DFT results

tetragonal Ni3W (P4/mmm) | PBEsol+SOC | density of states within about 0.2 eV of the Fermi level: 1.395 states/eV per atom
rhombohedral CuYO3 (R-3c) | WC | density of states within about 0.2 eV of the Fermi level: 0.244 states/eV per atom
ZnTe (F-43m) | Stillinger-Weber (force field) | shear modulus (Hill average): 19.99 GPa | Young's modulus (Hill average): 53.04 GPa | elastic constant C11: 72.98 GPa | elastic constant C12: 40.18 GPa | elastic constant C44: 22.81 GPa | Poisson's ratio (Hill average): 0.327; vs lab value: shear modulus = 23 GPa (polycrystal, 298 K), Young's modulus = 61.1 GPa, C11 = 71.3 GPa (300 K), C12 = 42.3 GPa, C44 = 31.2 GPa (300 K), Poisson's ratio = 0.3
tetragonal CeSi2 (cerium disilicide) (I41/amd) | HSE06 hybrid DFT | calculated band gap: 0.0 eV; vs lab value: band gap = 0 eV (a metal, no gap)
orthorhombic Sc3SbIn2F14 (Imm2), at p = 5 GPa | HSE06 hybrid DFT | calculated smallest direct gap: 4.894 eV
tetragonal TaZrScO6 (P42nm), at p = 15 GPa | SevenNet-0 (machine-learned potential) | volume: 12 Å³/atom
trigonal PbHf6As2 (P3) | MACE-MPA-0 (machine-learned potential) | lowest optical phonon at the zone centre (negative if imaginary): 49.58 cm⁻¹
hexagonal Pb3Ag2 (P63/mmc) | DFT (PBEsol) | bulk modulus: 58 GPa
rhombohedral PdRaCl6 (R-3m) | DFT (PBEsol) | volume: 25 Å³/atom
trigonal SnGaO3 (P-31m), constrained to the AlSnO3 lattice | r2SCAN meta-GGA | mean distance to the nearest neighbour: 1.946 Å | mean distance from the Ga site to its 6 nearest neighbours: 1.943 Å
monoclinic Rb4Te3Se (Pm), (001) biaxial strain, ε = -3% | GLLB-SC | mean electron effective mass: 1.03 m_e
triclinic HgPb3Te4 (P1) | HSE06 hybrid DFT (remark: doubtful: it includes the strain energy of another functional's geometry) | formation energy: -0.4 eV/atom
orthorhombic MoW5Ta (Fmm2) | MACE-MPA-0 (machine-learned potential) | lowest optical phonon at the zone centre (negative if imaginary): 52.47 cm⁻¹
tetragonal SmB5C (P4mm) | PBEsol+SOC | net magnetic moment: 0.8 μB/atom
hexagonal CuSrSb (P63/mmc) | DFT (PBEsol) | formation energy: -0.7 eV/atom
trigonal CoNaRb2H6 (P-3m1) | AM05 | formation energy: -0.3 eV/atom
C6H4ClNO (P21), -2% biaxial strain in the (100) plane | r²SCAN+D3(BJ) | volume: 11 Å³/atom
orthorhombic Cu3Ni5 (Cmmm) | DFT (PBEsol) | density of states within about 0.2 eV of the Fermi level: 1.228 states/eV per atom | spin polarisation near the Fermi level: -51.04 % | largest spin moment on one atom: 0.465 μB
trigonal Ni2Ru5Si4 (P3m1) | DFT (PBEsol) | density of states within about 0.4 eV of the Fermi level: 0.674 states/eV per atom
orthorhombic GaIn3As2Sb2 (Pmm2) | PET-MAD-S 1.6 (machine-learned potential) | lowest optical phonon at the zone centre (negative if imaginary): 38.37 cm⁻¹
tetragonal Mo2Ba2CO5 (P4/mmm) | DFT (PBEsol) | bulk modulus: 189 GPa
tetragonal RhCdSi2 (P4/nmm), constrained to the ZnRhSi2 lattice | r2SCAN meta-GGA | density of states within about 0.2 eV of the Fermi level: 0.255 states/eV per atom
Mg3ZnSTeSe2 (Amm2) | DFT (PBEsol) | transverse speed of sound in a polycrystal: 2.143 km/s | elastic Debye temperature: 242.5 K
hexagonal WGe2 (tungsten digermanide) (P6222) | r2SCAN meta-GGA | volume: 15 Å³/atom